monoclinic Tl2InPuCl8 [P2/m]
functional: DFT-HSE06
theoretical min. direct gap: 3.27 eV

trigonal Sc2O2Se [P-3m1]
functional: DFT-HSE06
theoretical min. direct gap: 2.92 eV
bandgap calculated with spin–orbit coupling (SOC): 1.95 eV
theoretical lowest direct bandgap including spin-orbit interaction: 2.78 eV

orthorhombic BiBO3 [Pna21]
functional: DFT-r2SCAN
theoretical min. direct gap: 4.20 eV
bandgap calculated with spin–orbit coupling (SOC): 3.08 eV

rhombohedral SrPd4O8 [R-3m]
functional: DFT-r2SCAN
theoretical min. direct gap: 0.27 eV

monoclinic Rb2LaNpTe4 [P2/m]
functional: DFT-HSE06
theoretical min. direct gap: 1.97 eV

rhombohedral Rb4CaBr6 [R-3c]
functional: r2SCAN+rVV10
theoretical min. direct gap: 4.91 eV

monoclinic K3PmSm2Se6 [C2/m]
functional: DFT-HSE06
remark: 4f levels left out
theoretical min. direct gap: 3.10 eV

tetragonal CaSnSi4O10 [P4/ncc]
functional: DFT-HSE06
theoretical min. direct gap: 4.68 eV
bandgap calculated with spin–orbit coupling (SOC): 4.65 eV
theoretical lowest direct bandgap including spin-orbit interaction: 4.67 eV

orthorhombic YTaO4 [Cmc21]
functional: DFT-HSE06
theoretical min. direct gap: 5.40 eV
bandgap calculated with spin–orbit coupling (SOC): 5.14 eV
theoretical lowest direct bandgap including spin-orbit interaction: 5.36 eV
observed: YTaO4 (C2/c): band gap 5.0 eV (transmittance); YTaO4 (phase not stated): optical gap 5.1 eV (absorbance spectrum)

orthorhombic TaO2 [Pbca]
functional: DFT-HSE06
theoretical min. direct gap: 0.48 eV
bandgap calculated with spin–orbit coupling (SOC): 0.42 eV
theoretical lowest direct bandgap including spin-orbit interaction: 0.42 eV
observed: TaO2 (P42/mnm): band gap 0.3 eV (film, spectroscopic ellipsometry)

tetragonal RaAg2GeS4 [I-42m]
functional: DFT-HSE06
theoretical min. direct gap: 2.38 eV
bandgap calculated with spin–orbit coupling (SOC): 1.70 eV
theoretical lowest direct bandgap including spin-orbit interaction: 2.38 eV

Rb2PaS3 [C2/m]
functional: DFT-HSE06
theoretical min. direct gap: 2.45 eV

monoclinic LaSmNI2Br [C2/m]
functional: DFT-HSE06
remark: 4f levels left out
theoretical min. direct gap: 2.60 eV
bandgap calculated with spin–orbit coupling (SOC): 2.28 eV
theoretical lowest direct bandgap including spin-orbit interaction: 2.42 eV

CuMn2O4 [I41/amd]
functional: DFT-HSE06
theoretical min. direct gap: 1.23 eV

rhombohedral Li2PbP2O7 [R32]
functional: DFT-r2SCAN
theoretical min. direct gap: 5.10 eV
bandgap calculated with spin–orbit coupling (SOC): 4.39 eV

tetragonal ZnO [I4cm]
functional: DFT-HSE06
theoretical min. direct gap: 2.66 eV
bandgap calculated with spin–orbit coupling (SOC): 2.65 eV
observed: ZnO (P63mc): band gap 3.2 eV (300 K); ZnO (hexagonal, P63mc): band gap 3.3 eV

monoclinic Tl3InO3 [P21/m]
functional: DFT-HSE06
theoretical min. direct gap: 1.96 eV
bandgap calculated with spin–orbit coupling (SOC): 1.34 eV
theoretical lowest direct bandgap including spin-orbit interaction: 1.86 eV

monoclinic KAg2InF6 [P21/c]
functional: DFT-r2SCAN
theoretical min. direct gap: 2.24 eV

trigonal Rb3Li2RhF9 [P-3m1]
functional: DFT-r2SCAN
theoretical min. direct gap: 0.52 eV

Na2CaZrO4 [P2/m]
functional: DFT-HSE06
theoretical min. direct gap: 5.10 eV
bandgap calculated with spin–orbit coupling (SOC): 5.10 eV

BiRhO3 [Pnma]
functional: GW (G0W0 from r2SCAN)
theoretical min. direct gap: 1.49 eV
Z_VBM: 0.71
quasiparticle renormalization factor Z at the CBM: 0.71
bandgap calculated with spin–orbit coupling (SOC): 1.19 eV
theoretical lowest direct bandgap including spin-orbit interaction: 1.45 eV
observed: band gap 1.3 eV (powder, diffuse reflectance)

rhombohedral MgSbF6 [R-3]
functional: DFT-HSE06
theoretical min. direct gap: 1.70 eV
bandgap calculated with spin–orbit coupling (SOC): 1.29 eV

Li3CrPu3S8 [R-3m]
functional: DFT-HSE06
theoretical min. direct gap: 1.14 eV

orthorhombic CaYCuTeS2 [Cmcm]
functional: DFT-HSE06
theoretical min. direct gap: 1.29 eV
bandgap calculated with spin–orbit coupling (SOC): 1.23 eV
theoretical lowest direct bandgap including spin-orbit interaction: 1.23 eV

CrVO4-type InPO4
functional: GW (G0W0 from r2SCAN)
theoretical min. direct gap: 5.94 eV
Z_VBM: 0.80
quasiparticle renormalization factor Z at the CBM: 0.86
bandgap calculated with spin–orbit coupling (SOC): 5.65 eV
theoretical lowest direct bandgap including spin-orbit interaction: 5.94 eV
observed: band gap 3.8 eV

monoclinic Cr3(P2O7)2 [P21/c]
functional: DFT-HSE06
theoretical min. direct gap: 0.46 eV

monoclinic Ag3OsI2F6 [C2/m]
functional: DFT-HSE06
theoretical min. direct gap: 1.98 eV

RbBa2NpS5 [Immm]
functional: DFT-HSE06
theoretical min. direct gap: 1.49 eV

rhombohedral Ag3SF [R3]
functional: DFT-HSE06
theoretical min. direct gap: 1.67 eV
bandgap calculated with spin–orbit coupling (SOC): 1.43 eV

triclinic TlHS4 [P-1]
functional: DFT-HSE06
theoretical min. direct gap: 2.72 eV
bandgap calculated with spin–orbit coupling (SOC): 2.42 eV
theoretical lowest direct bandgap including spin-orbit interaction: 2.72 eV

orthorhombic Pb3VCl8 [C222]
functional: r2SCAN+U+rVV10
theoretical min. direct gap: 1.97 eV
bandgap calculated with spin–orbit coupling (SOC): 1.17 eV

Rb3K2NpS6 [C2/m]
functional: DFT-HSE06
theoretical min. direct gap: 1.86 eV
bandgap calculated with spin–orbit coupling (SOC): 1.51 eV
theoretical lowest direct bandgap including spin-orbit interaction: 1.52 eV